DFT results

r2SCAN+D4 gives Ag (space group Fm-3m) a bulk modulus of 110 GPa. In experiments on it, the bulk modulus is 101 GPa.